How well do first-principles methods describe orthopyroxene-type CoSiO3?

Volume. Calculations give 10.77 Å³/atom with DFT-HSE06, 10.55 Å³/atom with DFT-r2SCAN and 10.64 Å³/atom with r2SCAN+U. Experiment gives 10.62 Å³/atom (diffraction).

Density. Calculations give 4.21 g/cm³ with r2SCAN+U, 4.25 g/cm³ with DFT-r2SCAN and 4.16 g/cm³ with DFT-HSE06. In the lab it is 4.222 g/cm³ (orthopyroxene).